B2Al4Sb3As3 (space group #156) by DFT-PBEsol => volume 22.2 Å³ per atom
LiHf2Cl6 (space group #162), at 1.5 GPa by DFT-PBEsol => volume 20.2 Å³ per atom
purple plague (AuAl2) (space group Fm-3m), +2% biaxial strain in the (111) plane by BEEF-vdW => volume 19.2 Å³ per atom [lab value: unstrained AuAl2 (Fm-3m): volume 18.00 Å³/atom (diffraction)]
PbCl2-type CdF2, +3% biaxial strain in the (010) plane by DFT-r2SCAN => volume 12.4 Å³ per atom [lab value: unstrained CdF2 (Fm-3m): volume 13.03 Å³/atom (diffraction)]